First-principles data

Crystal; Symmetry; measured; Functional; Result
tetragonal Te3Tl5; I4/mcm; -; r2SCAN+rVV10; "maximum Drude plasma frequency 2.95 eV; plasma frequency anisotropy ω_p,max/ω_p,mid 1.6"
rhombohedral AlBe3N3; R3m; -; r²SCAN; ΔE_f -1.25 eV per atom
rhombohedral HN2Ti3; R3m; -; r²SCAN; ΔE_f -1.51 eV per atom
monoclinic BrCl4Rb; C2/m; -; HSE06; calculated direct band gap 3.61 eV
orthorhombic I2O5Sc2Sr3; Cmmm; -; r2SCAN+rVV10; "electron effective mass for density of states calculations 1.41 m_e; smallest principal value of the conduction-band effective mass tensor 0.57 m_e; energy of the next band above the CBM at the same k-point, relative to the CBM 0.25 eV; density of states effective mass of holes m_dh 6.09 m_e; lowest hole effective mass in any crystal direction 0.53 m_e; energy separation between the highest and second-highest valence bands at the VBM k-point 0.02 eV"
Zr4RhCu; P4/mcc; -; r²SCAN; magnetic moment per atom 0.00 Bohr magnetons per atom
tetragonal HHoSiZn; P4/nmm; -; r²SCAN; volume 14.4 A^3/atom
cryolithionite (Al2F12Li3Na3); -; -; HSE06; calculated direct band gap 9.72 eV
tetragonal ordered RuGa0.5Al1.5; P4mm; -; r2SCAN+rVV10; ΔE_f -0.65 eV per atom
orthorhombic CaSi2Zn; Cmcm; -; r2SCAN+rVV10; ΔE_f -0.36 eV per atom
trigonal B3Pt4Tc5; P3m1; -; time-dependent LDA; main peak position of the TDDFT energy-loss function 29.0 eV
hexagonal KTe; P63/mmc; -; an independent-particle absorption spectrum (r2SCAN, shifted to HSE06's gap); "optical absorption edge taken at α = 1 μm⁻¹ 1.50 eV; ε_∞ (IPA) 4.56; variation of the optical absorption onset with polarisation 0.40 eV; calculated absorption onset offset E_onset − E_g 0.04 eV"
orthorhombic As2Cs2Pd; Cmcm; -; r2SCAN+rVV10; ΔE_f -0.43 eV per atom
monoclinic InLi4NaO4; C2/m; -; r2SCAN+rVV10; "mass per unit volume 4.00 g/cm^3; ΔE vs. competing phases 31 meV/atom; atomization energy per atom 4.11 eV per atom"
trigonal Ge2O7Rb2Si2; P-3m1; -; r2SCAN+rVV10; magnetic moment per atom 0.00 Bohr magnetons per atom
monoclinic Mo2NaS4; C2/m; -; r²SCAN; ΔE_f -1.02 eV per atom
monoclinic LiMoO3; P21/c; -; r²SCAN; ΔE_f -2.19 eV per atom
perovskite CdO3Ti; Pnma; CdO3Ti (Pna21): volume 11.03 Å³/atom (diffraction); r2SCAN+U; volume 11.0 A^3/atom
trigonal BaCeP2Rh2; P-3m1; -; PBE; ΔE_f -1.08 eV per atom
SrCu4Ag; Cmmm; -; r²SCAN; ΔE_f -0.07 eV per atom
ThZrPt; F-43m; -; r²SCAN; "mass per unit volume 10.72 g/cm^3; ΔE vs. competing phases 407 meV/atom; atomization energy per atom 6.24 eV per atom; density of states at the Fermi level 1.30 per eV per atom"
monoclinic AgCNS; C2/m; -; derived from perturbation theory for the dielectric response (r2SCAN); in-plane birefringence Δn 0.342
NaC4N3; P-1; -; DD-r2SCANH; smallest vertical gap relative to the band gap E_g, both from DD-r2SCANH 0.03 eV
hexagonal AlCuY; P-62m; -; a learned potential, at 300 K with vibrations, on a structure that the potential relaxed and DFT didn't; volume at 300 K from a machine-learned potential including vibrational effects 19.17 A^3/atom